HfHgS2 [R-3m] / PET-OMAD-S (machine-learned potential) / K$_{0}$: 25 GPa
CuInGe2O6 [R3] / MACE-MPA-0 (machine-learned potential) / K$_{0}$: 134 GPa
Ti$_{4}$Cr$_{3}$ [I4/mmm] / PET-OMat-S (machine-learned potential) / K$_{0}$: 129 GPa
Fe3Al2Ge [P-3m1] / LDA / K$_{0}$: 217 GPa
Ni$_{3}$Co$_{3}$NbTa [Amm2] / r2SCAN / K$_{0}$: 207 GPa
Cr$_{4}$C$_{3}$O [Cmmm] / SevenNet-0 (machine-learned potential) (remark: doubtful: it relaxed to a cell whose proportions differ from the given one's by over 8%) / K$_{0}$: 304 GPa
Cu$_{5}$Co [P2/m], on the lattice of AlCu5 / PBEsol / K$_{0}$: 130 GPa
Yb$_{2}$H$_{3}$Br [P$\bar{3}$m1] / r2SCAN / K$_{0}$: 54 GPa
PdCs$_{2}$F$_{6}$ [Fm$\bar{3}$m] / PBEsol / K$_{0}$: 17 GPa
Li5HF4 [C2/m] / PET-MAD-S 1.6 (machine-learned potential) / K$_{0}$: 64 GPa
Mg [I4/mmm] / MEAM (force field) (remark: doubtful: it relaxed to a cell whose proportions differ from the given one's by over 8%) / K$_{0}$: 38 GPa [measured: Mg (P63/mmc): bulk modulus = 36.9 GPa (extrapolated to 0 K)]
CdBe$_{3}$S$_{4}$ [P$\bar{4}$3m] / PBEsol / K$_{0}$: 86 GPa
InCr$_{4}$Mo [F$\bar{4}$3m] / HSE06 / K$_{0}$: 243 GPa
Zn$_{2}$GeO$_{4}$ [I$\bar{4}$2d] / MACE-MPA-0 (machine-learned potential) / K$_{0}$: 114 GPa [measured: Zn2GeO4 (R-3): bulk modulus = 117.8 GPa (powder, 295 K, synchrotron X-ray diffraction in a diamond anvil cell)]
Pd$_{5}$Pt$_{2}$Co$_{3}$ [P4/mmm] / PET-OMat-S (machine-learned potential) / K$_{0}$: 164 GPa
KHF$_{2}$ [C2/m], on the lattice of TlHF2 / PBEsol / K$_{0}$: 11 GPa [measured: unstrained KHF2 (I4/mcm): bulk modulus = 25.1 GPa (powder)]